compound  symmetry  functional  result  measured
α-cristobalite GeO2  -  GGA-PBEsol  lowest optical phonon at the zone centre (negative if imaginary) 71.34 cm⁻¹; mean electronic relative permittivity 2.960; long-wavelength refractive index (mean over directions) 1.720; birefringence (extraordinary less ordinary index) -0.008  GeO2 (P42/mnm): electronic permittivity = 4.1 (in the basal plane); GeO2 (amorphous): refractive index = 1.608 (at 589 nm, 293 K); GeO2 (hexagonal, P3121): size of the birefringence = 0.04
ordered Mg0.6Hg0.4S  I-4m2  GGA-PBEsol  lowest optical phonon at the zone centre (negative if imaginary) 22.50 cm⁻¹  -
Ni2BiCuIn8  P422  GGA-PBEsol  lowest optical phonon at the zone centre (negative if imaginary) -48.29 cm⁻¹  -
Ti4MnAu3  P4/mmm  MACE-MPA-0 (machine-learned potential)  lowest optical phonon at the zone centre (negative if imaginary) 37.96 cm⁻¹  -